compound & symmetry & system & theory & K0 [GPa] & measured \\
\hline
TaV6Ir & Pm-3 & - & r²SCAN & 220 & - \\
Mg2V2O7 & C2/m & - & r²SCAN & 114 & - \\
CaCu2 & Imma & - & r²SCAN & 65 & - \\
Li4RhAlGe2 & P-4m2 & - & r²SCAN & 71 & - \\
CsAgHg2I6 & P1 & - & r2SCAN+rVV10 & 14 & - \\
Zr2RhPd & P4/mmm & - & r²SCAN & 161 & - \\
ThSbI & Pnma & spin polarization neglected & r2SCAN+rVV10 & 51 & - \\
Y2AuIn & P4/mmm & - & GGA-PBE & 69 & - \\
NbV4C4 & I4/m & - & r²SCAN & 239 & - \\
Na2CN2 & C2/m & - & r²SCAN & 47 & - \\
ScNi2Si3 & I4/mmm & - & r²SCAN & 150 & - \\
Ba2Pd12In5 & R-3m & - & r²SCAN & 99 & - \\
Li8TlPb & R-3m & spin polarization neglected & r²SCAN & 23 & - \\
Th6InAlC2 & Fm-3m & - & r²SCAN & 90 & - \\
BaB8C & P4/mmm & - & GGA-PBE & 152 & - \\
EuRhAs & Pnma & - & r²SCAN & 81 & - \\
Y5Rh9Al2B2 & R-3m & - & r²SCAN & 158 & - \\
tetragonal BaMoO4 & - & - & r²SCAN & 63 & bulk modulus = 56 GPa (scheelite, high-pressure synchrotron powder X-ray diffraction) \\
NaSiB & P63/mmc & - & r2SCAN+rVV10 & 72 & - \\
Lu2In & P63/mmc & - & r²SCAN & 64 & - \\
Ba3Tb2O5I2 & I4/mmm & - & r2SCAN+rVV10 & 46 & - \\
RhZn & Pm-3m & - & GGA-PBE & 174 & - \\
TiCrP & Pnma & spin polarization neglected & r²SCAN & 212 & - \\
NdTcB2O8 & P1 & - & r2SCAN+rVV10 & 39 & - \\
Co3TeO6 & C2/c & - & r2SCAN+U & 135 & - \\
Ba2ZnSb2 & Ibam & - & r2SCAN+rVV10 & 37 & - \\
TlAlCrF7 & Pc & - & r2SCAN+rVV10 & 50 & - \\
Fe2VGa & Fm-3m & - & r²SCAN & 159 & - \\
CsAgPtTe2 & P2/m & - & r²SCAN & 25 & - \\
HfTiF8 & C2/c & - & r2SCAN+rVV10 & 83 & - \\
BeB6 & C2/m & - & GGA-PBE & 215 & - \\
WMnB & Pnma & - & r²SCAN & 309 & - \\